First-principles data

* orthorhombic gallium vanadate (GaVO4) (Pnc2): DD-r²SCANH computed VBM–CBM gap 3.43 eV
* orthorhombic Ga2IrO6 (Pnnm), under uniaxial strain of +2% in the [100] direction, other dimensions fixed: DFT-r2SCAN computed VBM–CBM gap 0.00 eV
* tetragonal K2TeBrCl5 (I4mm), [100] axis strained uniaxially by +2.4%: evGW0@r²SCAN computed direct band gap 4.493 eV
* monoclinic Ti4Pb2O9F2 (C2/m): PBE0 computed direct band gap 4.777 eV
* orthorhombic Cr2NbB4 (Immm): MACE-MPA-0 (machine-learned potential) softest optical mode frequency at q = 0 (negative if unstable) 206.4 cm-1
* wurtzite GeC (P63mc), -0.75% biaxial strain in the (0001) plane: DFT-PBEsol average volume per atom 11.7 Å³ per atom
* triclinic V3Se4 (P-1), [100] axis strained uniaxially by +1.5%: MACE-MPA-0 (machine-learned potential) average volume per atom 18.5 Å³ per atom; vs expt.: unstrained V3Se4 (C2/m): volume 18.24 Å³/atom (diffraction)
* orthorhombic ZnMg3STeSe2 (Amm2), lattice parameters set to Cd3ZnSTeSe2 values: vdW-DF2 VRH shear modulus G 12.93 GPa, polycrystalline Young's modulus (Hill) 33.05 GPa, Poisson's ratio (Hill) 0.279, v_L (polycrystal) 3.726 km s⁻¹, transverse sound velocity v_t of the polycrystalline aggregate 2.065 km s⁻¹
* C4H4N8O2 (P21/c), -1.2% uniaxial strain along [001]: HSE06+D3 computed VBM–CBM gap 3.45 eV
* orthorhombic BiLu5S4 (Immm): DFT-r2SCAN theoretical density 9.408 g/cm³, average nearest-neighbor distance 2.699 Å, length of lattice vector a 3.915 Å, unit-cell edge length b 5.600 Å, c-axis lattice parameter 19.52 Å, S-site bond length averaged over the 6 nearest neighbours 2.744 Å
* B1 yttrium nitride, under uniaxial strain of +1.5% in the [001] direction, other dimensions fixed: DFT (LDA) total energy per atom referenced to zero strain 3.462 meV per atom, stress along the uniaxial loading direction (positive for tension) 5.137 GPa
* monoclinic Ta3Hf2Cr3C8 (P2/m): PET-OMat-S (machine-learned potential) formation energy -0.40 eV per atom